{"formula": "Pt3Ta", "sg": "Fm-3m", "case": "using the TaCu3 cell parameters", "xc": "DFT (r2SCAN)", "average distance from each atom to its closest neighbor [Å]": 2.566, "average nearest-neighbor distance at the 8-coordinate Pt site [Å]": 2.566}
{"formula": "Al2Ni4TiSc", "sg": "P-6m2", "xc": "RPA@r2SCAN", "heat of formation [eV/atom]": -0.53}
{"formula": "CoAu2Cu3Sn6", "sg": "P3m1", "xc": "AM05", "DOS near EF (about ±0.4 eV) [states/eV per atom]": 0.453}
{"formula": "Al2Pt4MnV", "sg": "P4mm", "case": "[100], [001] shear strain component = +2.25%", "xc": "DFT (PBEsol)", "calculated energy gap [eV]": 0.00}
{"formula": "Ti3ZrO8", "sg": "Pm", "case": "uniaxial strain ε = -1.2% along [010]", "xc": "WC", "calculated minimum direct band gap [eV]": 2.696}
{"formula": "Mo3WS6Se2", "sg": "Imm2", "case": "at 2 GPa", "xc": "optB88-vdW", "calculated minimum direct band gap [eV]": 1.125}
{"formula": "MoMnO4", "sg": "P4/nbm", "xc": "PET-OMat-S (machine-learned potential)", "remark": "not the ground state", "volume per atom [Å³ per atom]": 11.7, "measured": "MoMnO4 (C2/m): volume 14.23 Å³/atom (diffraction)"}
{"formula": "Sn3GeTe4", "sg": "R3m", "xc": "DFT-LDA", "remark": "doubtful: it includes the strain energy of another functional's geometry", "heat of formation [eV/atom]": -0.21}